Calculated properties

We ran SevenNet-l3i5 (machine-learned potential) on RuMoTaV (space group P4mm) and found that its enthalpy of formation is -0.35 eV atom⁻¹.
We ran r2SCAN on AlBN2 (space group R3m) (at 5 GPa) and found that its mean atomic volume is 8.0 Å3/atom.
We ran SevenNet-l3i5 (machine-learned potential) on Pb3S2Se (space group Cmcm) (remark: doubtful: it relaxed to a cell whose proportions differ from the given one's by over 8%; without LO-TO splitting) and found that its maximum zone-center phonon frequency (no LO-TO splitting) is 206 cm-1.
We ran N12 on CuTa2 (space group I4/mmm) and found that its calculated band-gap energy is 0.00 eV.
We ran optB86b-vdW on TiPd (space group P21/m) (remark: doubtful: it includes the strain energy of another functional's geometry) and found that its enthalpy of formation is -0.55 eV atom⁻¹.
We ran r2SCAN on Hg3Se2Te (space group Imm2) and found that its wavenumber of the lowest-lying optical phonon at the Brillouin zone centre (negative if imaginary) is 17.69 cm-1.
When Sn2MgBaTe4 (space group P2/m) is calculated with HSE06, the electron effective mass is 0.21 m_0.
When Ga2AgS3I (space group Cm) is calculated with LDA, the wavenumber of the lowest-lying optical phonon at the Brillouin zone centre (negative if imaginary) is 26.66 cm-1.
When full-Heusler AlCo2Cr (+2% biaxial strain in the (001) plane, other dimensions held) is calculated with HSE06, the N(E) within ~0.2 eV of EF is 0.719 states/eV per atom, the spin polarization P close to the Fermi level is -60.77 % and the largest single-site spin moment (m_max) is 2.606 μB.
We ran MEAM (force field) on PtCu3 (space group Pm-3m) (+2.4% biaxial strain in the (001) plane, other dimensions held) and found that its wavenumber of the lowest-lying optical phonon at the Brillouin zone centre (negative if imaginary) is 93.89 cm-1.
When In4Au2Pd (space group R-3m) is calculated with PET-OMat-S (machine-learned potential), the bulk modulus is 62 GPa.
Experiment gives RuTe2 (Pa-3) a volume of 21.75 Å³/atom (diffraction). We ran LAK on RuTe2 (space group Pa-3) and found that its mean atomic volume is 23.6 Å3/atom.
When AuCo4Ti (space group F-43m) is calculated with PBEsol (remark: doubtful), the enthalpy of formation is -0.17 eV atom⁻¹.
When AlWTiC (space group P-3m1) is calculated with mBEEF, the N(E) within ~0.2 eV of EF is 0.307 states/eV per atom.
When Pb3Bi2Se6 (space group R-3m) is calculated with GFN1-xTB (tight binding) (remark: without LO-TO splitting), the maximum zone-center phonon frequency (no LO-TO splitting) is 212 cm-1.
In experiments on unstrained BeO (wurtzite, P63mc), the band gap is 10.59 eV. When wurtzite beryllium oxide (space group P63mc) (-1% uniaxial strain along [1-100]) is calculated with HISS, the calculated band-gap energy is 10.92 eV.
We ran LDA on Al2InW (space group I4/mmm) and found that its N(E) within ~0.2 eV of EF is 0.730 states/eV per atom and its mean magnitude of the group velocity on the Fermi surface is 2.649 10⁵ m/s.
When InPt2Zr (space group Fm-3m) is calculated with r2SCAN, the enthalpy of formation is -0.92 eV atom⁻¹.
We ran r2SCAN on Pd4Ru2Sc3Zr3 (space group I4/mmm) (-0.8% biaxial strain in the (110) plane) and found that its mean atomic volume is 17.6 Å3/atom.
When Sr3Ba3P3ICl2 (space group Cm) is calculated with r2SCAN (remark: without LO-TO splitting), the maximum zone-center phonon frequency (no LO-TO splitting) is 249 cm-1.
We ran PBEsol on KRb2TeH (space group P4/mmm) (+3% uniaxial strain along [100], other dimensions held) (remark: without LO-TO splitting) and found that its maximum zone-center phonon frequency (no LO-TO splitting) is 696 cm-1.
In the lab, ZnSe (zincblende, F-43m) shows a density of 5.27 g/cm³. When zinc selenide (space group P42/mnm) is calculated with r2SCAN, the ρ is 5.014 g/cm³, the nearest-neighbor distance averaged over all atoms is 2.428 angstrom, the a-axis lattice constant is 6.889 angstrom, the lattice parameter c is 4.029 angstrom and the average distance from Zn to its 4 nearest neighbors is 2.458 angstrom.
When ZnNa3F6 (space group R3) is calculated with r2SCAN, the ρ is 3.247 g/cm³, the nearest-neighbor distance averaged over all atoms is 2.032 angstrom, the a-axis lattice constant is 5.557 angstrom, the lattice parameter c is 14.25 angstrom and the mean distance d_avg of the 6 nearest atoms from the Zn site is 1.944 angstrom.
We ran optB86b-vdW on Al2NiRu2Ti (space group Cmmm) (remark: doubtful: it includes the strain energy of another functional's geometry) and found that its enthalpy of formation is -0.72 eV atom⁻¹.
When Nb2Mo2CN3 (space group Pmm2) is calculated with PBEsol, the N(E) within ~0.2 eV of EF is 0.267 states/eV per atom, the arithmetic mean of the Voigt and Reuss shear moduli is 242.1 GPa, the VRH Young's modulus is 593.0 GPa, the Poisson's ratio νH in the Hill approximation is 0.225, the speed of sound (longitudinal, polycrystalline) is 8.863 km/s and the polycrystalline transverse sound velocity is 5.280 km/s.
When Y3GeC (space group Pm-3m) is calculated with HSE06, the mean atomic volume is 22.2 Å3/atom.
Experiment gives MoTe2 (P63/mmc) a smallest direct gap of 1.06 eV (roughly, as the A exciton's energy, at an unstated temperature, by spectroscopic ellipsometry, on exfoliated multilayer flakes). We ran HSE06 on 2H-molybdenum ditelluride (-2% biaxial strain in the (0001) plane) and found that its calculated Eg^dir is 1.625 eV.
We ran PET-OMat-S (machine-learned potential) on Mo2WTiSi8 (space group P4/mmm) (remark: without LO-TO splitting) and found that its maximum zone-center phonon frequency (no LO-TO splitting) is 416 cm-1.
When NbSrNO2 (space group I4cm) (+0.5% uniaxial strain along [110]) is calculated with SevenNet-l3i5+D3(BJ) (machine-learned potential) (remark: without LO-TO splitting), the maximum zone-center phonon frequency (no LO-TO splitting) is 891 cm-1.
We ran PBEsol on Tl2PdCl3Br (space group Amm2) (+1.6% uniaxial strain along [001]) and found that its strain energy is 0.423 meV per atom and its uniaxial stress (+ tensile, − compressive) is 0.289 GPa.
We ran sX-LDA on Pt2CuSi (space group P4/mmm) (on the lattice of Rh2CuSi) and found that its N(E) within ~0.2 eV of EF is 0.277 states/eV per atom and its mean magnitude of the group velocity on the Fermi surface is 8.050 10⁵ m/s.
We ran PBEsol on Bi2O2Se (space group I4/mmm) (+3.6% shear strain between [100] and [001]) and found that its calculated Eg^dir is 1.408 eV.